| Compound | Symmetry | System | Method | Remark | Result | measured |
|---|---|---|---|---|---|---|
| ScFeB2 | Pnma | - | r²SCAN | - | density 4.99 g/cm³; energy above competing phases 89 meV/atom; cohesive energy 5.86 eV/atom; states at Fermi level 0.18 per eV per atom | - |
| BiNbO₄ | I4₁/amd, no. 141 | - | HSE | - | calculated band gap 3.88 eV | BiNbO4 (phase not stated): band gap = 2.6 eV |
| Er₂Pd₆Be | Fm3̄m, no. 225 | - | r²SCAN | 4f moments left out | net magnetic moment 0.00 μB/atom | - |
| NaNO₃ | P6̄2c, no. 190 | - | r²SCAN, of the electrons alone | - | refractive index 1.433; birefringence 0.177 | NaNO3 (calcite type, R-3c): size of the birefringence = 0.25 (single crystal, optically negative); NaNO3 (nitratine, R-3c): refractive index = 1.5 (at 589 nm, mean refractive index) |
| Li7F | R-3m | - | r²SCAN+rVV10 | - | volume 17.0 Å³/atom | - |
| LaCu₂Al₂ | I4/mmm, no. 139 | - | r²SCAN | - | net magnetic moment 0.00 μB/atom | - |
| Cs₄BeP₂ | R3̄m, no. 166 | - | r²SCAN+rVV10, Reuss's bound at 300 K | - | Reuss bulk modulus at 300 K by r2SCAN with dispersion forces 15 GPa | - |
| PdPtCuBe | P4/nmm, no. 129 | - | phonons alone in r²SCAN, at 300 K | - | mean free path of electrons at 300 K in r2SCAN 25.9 nm | - |
| monoclinic BaBiO₃ | C2/m, no. 12 | - | r²SCAN | - | volume 16.6 Å³/atom | volume = 16.51 Å³/atom (diffraction) |
| MgGa₂Te₄ | I4̄2m, no. 121 | - | DD-RSH-CAM with spin-orbit coupling | - | calculated excess of the least direct gap over the band gap by DD-RSH-CAM 0.00 eV | - |
| alpha-ZrNI | Pmmn, no. 59 | - | r²SCAN | - | density-of-states mass of the electrons 1.25 mₑ; electron mass in the lightest direction 0.31 mₑ; electrons' distance to the next band at their edge 1.80 eV; density-of-states mass of the holes 0.70 mₑ; hole mass in the lightest direction 0.19 mₑ; hole mass in the heaviest direction 1.77 mₑ | - |
| antifluorite Li2S | Fm-3m | - | r²SCAN+rVV10 | - | formation energy -1.51 eV/atom | formation enthalpy = -441.4 kJ/mol (298.15 K) |
| TaWAl₆ | P4/mmm, no. 123 | wavelength: 633, thickness: 10 | r²SCAN, from the optical spectrum | - | plasma energy of the free electrons 3.51 eV | - |
| Tl₄V₂O₇ | P3̄m1, no. 164 | - | HSE | - | calculated least direct gap 3.29 eV | - |
| Ba2Cu2Ga | R-3m | - | r²SCAN | - | formation energy -0.20 eV/atom | - |
| thenardite-type Cd₂SiO₄ | - | - | r²SCAN | - | mean electron effective mass 0.32 m_e | - |
| RbPbCl₃ | R3c, no. 161 | - | r²SCAN+rVV10 | - | formation energy -1.77 eV/atom | - |
| Cs₂BrCl₅ | R3̄m, no. 166 | - | r²SCAN+rVV10 | - | density 3.47 g/cm³; energy above competing phases -1 meV/atom; cohesive energy 2.54 eV/atom | - |
| Bi(TeO3)F | P21/c | - | r²SCAN+D4 | - | net magnetic moment 0.00 μB/atom | - |
| LaNb3Pb | P4/nmm | - | r²SCAN | - | net magnetic moment 0.00 μB/atom | - |
| Sm₃Er₃Tl₂ | Im3̄m, no. 229 | - | a learned potential, quasi-harmonic to first order, on a structure that the potential relaxed and DFT didn't | - | mean linear thermal expansion at 300 K by a learned potential 14.3 10⁻⁶/K; mean linear thermal expansion from 300 to 1000 K by a learned potential 14.4 10⁻⁶/K; mean Grüneisen parameter at 300 K by a learned potential 1.46; thermal pressure coefficient at 300 K by a learned potential 2.18 MPa/K; thermal expansion along a at 300 K by a learned potential 14.3 10⁻⁶/K; thermal expansion along b at 300 K by a learned potential 14.3 10⁻⁶/K | - |
| Hf4ON4 | I4/m | - | r²SCAN | - | volume 12.4 Å³/atom | - |
| Sr7W4O19 | C2/m | - | r²SCAN | - | formation energy -2.95 eV/atom | - |
| TlVTeO₅ | Cc, no. 9 | - | PBE0 | - | band gap by PBE0 4.21 eV | - |
| ScZrMoTc₃ | R3m, no. 160 | - | anisotropic Eliashberg theory in r²SCAN | - | superconducting temperature by anisotropic Eliashberg theory in r2SCAN 8.6 K | - |
| SrBr₂ | Pca2₁, no. 29 | - | r²SCAN | - | hydrostatic piezoelectric coefficient 13.2 pC/N; least principal strain coefficient in a field along the polar axis -4.0 pC/N; largest piezoelectric shear coefficient 13.0 pC/N; largest coupling of a shear thickness vibration 2.5 % | - |
| NbOBr₂ | Imm2, no. 44 | - | r²SCAN+D4 | - | volume 24.7 Å³/atom | - |
| NbRhSi | Pnma, no. 62 | - | DFT-LDA | - | depth of absorption at 30.4 nm by TDDFT 10.2 nm; depth of absorption at 58.4 nm by TDDFT 9.1 nm; reflectance at 30.4 nm by TDDFT 2.2 %; reflectance at 58.4 nm by TDDFT 23.1 % | - |
| SrCd₄Al | Cmmm, no. 65 | wavelength: 532, thickness: 10 | PBEsol, for the best-conducting or the mean polarisation | - | energy of the lowest plasmon for the best-conducting or the mean polarisation 8.48 eV | - |
| In₂(CN₂)₃ | C2/m, no. 12 | - | HSE | - | calculated least direct gap 3.70 eV; density 3.74 g/cm³; energy above competing phases 99 meV/atom | - |
| TaMoN | P4/nmm, no. 129 | - | optB86b-vdW | - | volume 12.3 Å³/atom | volume = 12.34 Å³/atom (diffraction) |
| Rb₂SnCl₆ | Fm3̄m, no. 225 | - | r²SCAN+rVV10 | - | highest vibration at Γ, without the longitudinal shift 314 cm⁻¹; strongest Raman line between 120 and 400 cm⁻¹ 314 cm⁻¹; scattering efficiency of the strongest Raman line between 120 and 400 cm⁻¹ 368.6 10⁻⁹ per cm and steradian; scattering efficiency of all the Raman lines between 120 and 400 cm⁻¹, longitudinal ones aside 621.9 10⁻⁹ per cm and steradian; share of the strongest Raman line between 120 and 400 cm⁻¹ in the spectrum's area 59 % | highest zone-centre phonon = 318.2 cm⁻¹ (single crystal, 295 K, Raman) |